[PBE] Hf3TiN4 (R-3m, No. 166), (0001) in-plane biaxial strain of +1%: DOS near EF (about ±0.2 eV) = 0.319 states/eV per atom
[GFN1-xTB (tight binding)] GeSi8C (Imm2), +2.25% shear strain between [010] and [100]: strain-induced change in total energy = 1.129 meV per atom, shear stress = 0.820 GPa
[PET-OMAD-S (machine-learned potential)] Mg6GaSb (P-6m2): G_Hill = 13.78 GPa, isotropic Young's modulus in the Voigt–Reuss–Hill (VRH) scheme = 37.15 GPa, C11 = 63.75 GPa, C12 = 32.07 GPa, C13 = 27.31 GPa, C33 = 65.29 GPa
[rigid-ion Morse (force field)] GeSi3O8 (Cmmm, No. 65), under +3.38% shear between [010] and [001]: strain-induced change in total energy = 3.310 meV per atom, shear stress = 3.687 GPa
[r2SCAN] AlB2-type MgB2 (P6/mmm), +3% uniaxial strain along [1-100]: density of states at the Fermi level = 0.220 states/eV per atom, Fermi-surface average of vF = 8.779 10⁵ m/s, strain-induced change in total energy = 10.94 meV per atom, longitudinal stress in uniaxial tension (+) or compression (−) = 12.38 GPa
[AM05] cesium chloride (CsCl) (Pm-3m, No. 221), (110) in-plane biaxial strain of -1.5%: strain-induced change in total energy = 1.615 meV per atom, mean in-plane normal stress in the tension-positive convention = -0.524 GPa
[r2SCAN] Ge2Si (Imma): longest Ge bond length in the first coordination shell = 2.443 Å
[PBE] B1 zirconium nitride, at p = 7.5 GPa: cell volume per atom = 11.8 A^3/atom; vs observed: ZrN (Fm-3m) at ambient pressure: volume 11.99 Å³/atom (diffraction)
[LDA] Ba2TiSnO6 (P4/mmm, No. 123), (001) in-plane biaxial strain of +1.5%: cell volume per atom = 13.3 A^3/atom
[PBE+U] hexagonal CsFeF3 (P63/mmc): largest local spin magnetic moment μ_spin = 3.800 Bohr magnetons
[MACE-MPA-0 (machine-learned potential)] rock-salt cesium hydride: G_Hill = 9.04 GPa, isotropic Young's modulus in the Voigt–Reuss–Hill (VRH) scheme = 22.61 GPa, C11 = 33.68 GPa, C12 = 5.81 GPa, C44 = 6.72 GPa
[PBE] Zn2NBr (P3m1, No. 156): heat of formation = -0.18 eV/atom
[PBEsol+D3] GaAl4P5 (Imm2, No. 44) (remark: doubtful: it includes the strain energy of another functional's geometry): heat of formation = -0.54 eV/atom
[rev-vdW-DF2] Ga2BiBr (P-6m2, No. 187): cell volume per atom = 31.2 A^3/atom
[PBE] ScSbSeSTe, sheet (remark: doubtful): VBM depth below vacuum = 6.09 eV
[SevenNet-l3i5 (machine-learned potential)] NiCu (Cmmm, No. 65): energy per atom referenced to the P-6m2 structure = 33.88 meV per atom
[PBEsol] W3Mo5N8 (Cm, No. 8), (001) in-plane biaxial strain of -1%: DOS near EF (about ±0.4 eV) = 0.399 states/eV per atom, strain-induced change in total energy = 4.133 meV per atom, mean in-plane normal stress in the tension-positive convention = -6.792 GPa
[PBE] In3AlO6 (Cm, No. 8): heat of formation = -1.80 eV/atom
[r2SCAN] SrPbSn2O6 (P4/mmm, No. 123) (remark: doubtful): cell volume per atom = 13.5 A^3/atom
[HSE06@PBE] arsenic telluride (As2Te3) (C2/m, No. 12), +1.6% [100] uniaxial strain: theoretical electronic band gap = 0.58 eV; vs observed: unstrained As2Te3 (monoclinic, C2/m): band gap 1.0 eV (0 K)
[r2SCAN] BaMgTe2O7 (Ama2, No. 40), +1.5% [100] uniaxial strain: lattice parameter a = 5.656 Å, b-axis lattice constant = 15.14 Å, c lattice constant = 7.292 Å, mass per unit volume = 5.624 g/cm^3, mean nearest-neighbour (NN) spacing = 1.994 Å, shortest O–X distance (X in the first shell) = 1.856 Å; vs observed: BaMgTe2O7 (Ama2): a = 5.558, b = 15.215, c = 7.307 Å (296 K, diffraction, on the paper's own axes)
[PBEsol] ZrPtSi2 (Pmn21, No. 31): lattice parameter a = 4.065 Å, b-axis lattice constant = 5.748 Å, c lattice constant = 5.292 Å, mass per unit volume = 9.197 g/cm^3, mean nearest-neighbour (NN) spacing = 2.572 Å, shortest Si–X distance (X in the first shell) = 2.504 Å
[GLLB-SC] WMoTe4 (P-6m2, No. 187): orientationally averaged effective hole mass (harmonic average) = 0.525 m_0
[LDA] Hf2IrAgSn2 (R3m): theoretical minimum direct band gap = 1.242 eV